Calculated properties

SevenNet-l3i5 (machine-learned potential) run on AuZnGe (F-43m) finished: mean atomic volume = 20 Å3/atom
MACE-MPA-0 (machine-learned potential) run on TiNi2Al (Fm-3m) finished: mean atomic volume = 13 Å3/atom
HSE06 hybrid DFT run on TiNbNi2 intermetallic (Imma, No. 74) finished: mean atomic volume = 14 Å3/atom
r2SCAN meta-GGA run on YCo2Ni2Sn6 intermetallic (Fmm2, No. 42) finished: mean atomic volume = 19 Å3/atom
DFT (PBEsol) run on CdIn2Sn6 intermetallic (Immm, No. 71) finished: mean atomic volume = 26 Å3/atom
rVV10 run on Li2IrI3Br3 (P1, No. 1) finished: mean atomic volume = 28 Å3/atom
HSE06 hybrid DFT run on TiVO4 (titanium vanadium oxide) (Pmc2_1, No. 26) finished: mean atomic volume = 16 Å3/atom
DFT (PBEsol) run on Hg2Zn3Se3Te2 (Cm) finished: mean atomic volume = 27 Å3/atom
r2SCAN+D3(BJ)-ATM run on B3N2P (I-4m2) finished: mean atomic volume = 8 Å3/atom
DFT (PBEsol) run on V2Bi intermetallic (I4/mmm, No. 139) finished: mean atomic volume = 18 Å3/atom
AM05 run on Cs2PdTeSe (Pmc2_1, No. 26) finished: mean atomic volume = 35 Å3/atom
DFT (PBEsol) run on Sr2Zn4SnSi3 (strontium zinc tin silicide) (P-4m2, No. 115) finished: mean atomic volume = 20 Å3/atom
PET-OMAD-S (machine-learned potential) run on Ta2MoGa2 (P4/mbm) finished: mean atomic volume = 16 Å3/atom
BLYP+D3(BJ) run on LaFI2 (P63/mmc) finished: mean atomic volume = 30 Å3/atom
rigid-ion Morse (force field) run on ilmenite-type calcium tin oxide finished: mean atomic volume = 13 Å3/atom [measured: volume 13.29 Å³/atom (diffraction)]
r2SCAN+rVV10 run on ZrTiCoNiGe2 (Pm, No. 6) finished: mean atomic volume = 14 Å3/atom
r2SCAN meta-GGA run on Pb5S4Te (Immm, No. 71) finished: mean atomic volume = 28 Å3/atom
r2SCAN meta-GGA run on InGa2Sb3 (indium gallium antimonide) (Cmc2_1, No. 36) finished: mean atomic volume = 31 Å3/atom
r2SCAN meta-GGA run on Ba3Ca intermetallic (P-6m2, No. 187) finished: mean atomic volume = 59 Å3/atom
DFT (PBEsol) run on In2Ga2N3As (P3m1, No. 156) finished: mean atomic volume = 16 Å3/atom
PET-OMat-S (machine-learned potential) run on Ru2RhNi2Al5 intermetallic (P4mm, No. 99) finished: mean atomic volume = 13 Å3/atom
MACE-MPA-0 (machine-learned potential) run on Nb8Sn intermetallic (I4/mmm, No. 139) finished: mean atomic volume = 19 Å3/atom
r2SCAN meta-GGA run on Cu2Sb3 (copper antimonide) (R-3c, No. 167) finished: mean atomic volume = 22 Å3/atom
DFT-LDA run on BaBi2O6 (barium bismuth oxide) (P-31m, No. 162) finished: mean atomic volume = 17 Å3/atom
r2SCAN+rVV10 run on Fe2Ir intermetallic (C2/m, No. 12) finished: mean atomic volume = 13 Å3/atom
r2SCAN meta-GGA run on WIr3 (Pmmn) finished: mean atomic volume = 14 Å3/atom [measured: WIr3 (P63/mmc): volume 14.35 Å³/atom (diffraction)]
SevenNet-0 (machine-learned potential) run on SrPdP (strontium palladium phosphide) (P-6m2, No. 187) finished: mean atomic volume = 22 Å3/atom
r2SCAN meta-GGA run on BaMo2F8 (barium molybdenum fluoride) (Immm, No. 71) (remark: not the ground state) finished: mean atomic volume = 15 Å3/atom
DFT (PBEsol) run on Mn8Fe3NiAs4 (manganese iron nickel arsenide) (P-43m, No. 215) (remark: doubtful) finished: mean atomic volume = 11 Å3/atom
r2SCAN meta-GGA run on SrCa2Pd2 (P4/mbm) finished: mean atomic volume = 27 Å3/atom
PET-OMAD-S (machine-learned potential) run on TaW2Al intermetallic (Immm, No. 71) finished: mean atomic volume = 16 Å3/atom
DFT (PBEsol) run on Ba3Ru2O8 (barium ruthenium oxide) (R-3m, No. 166) finished: mean atomic volume = 16 Å3/atom